First-principles data

| formula | space group | case | functional | remark | result | lab value |
|---|---|---|---|---|---|---|
| LaCuGa | Pnma, orthorhombic | - | DFT-r2SCAN | - | E$_{form}$ -0.50 eV per atom | - |
| 1T'-TaTe2 | C2/m | - | DFT-PBE | - | calculated band gap 0.00 eV | band gap = 0 eV (metallic, no gap) |
| CoPdHg$_8$ | Pm$\bar{3}$m, cubic | double counting: fixed, kelvin: 600 | PBEsol+DMFT at 600 K with a fixed double counting | - | percentage of magnetic-ion-derived states at the poorer edge of the DMFT gap E$_g$, reported as 0 if E$_g$ is zero or set by a wide band 0.0 % | - |
| TmPdGe$_2$ | Immm, orthorhombic | - | DFT-r2SCAN | - | average volume per atom 18.9 Å³ per atom | - |
| CaGdAlO$_4$ | I4mm, tetragonal | - | DFT-PBE | - | calculated band gap 2.88 eV | CaGdAlO4 (I4/mmm): band gap = 4.5 eV (single crystal) |
| K2PbO3 | Pnma | - | DFT-r2SCAN | - | first-step weight loss due to O$_2$ release 3.2 % | - |
| CoMn$_2$F$_6$ | C2/m, monoclinic | - | PBE+U | the magnetic order is undecided | magnetic moment 0.78 μ_B/atom | - |
| Cs$_2$AsF$_5$ | I4mm, tetragonal | - | PBE0 | - | E$_{form}$ -2.57 eV per atom | - |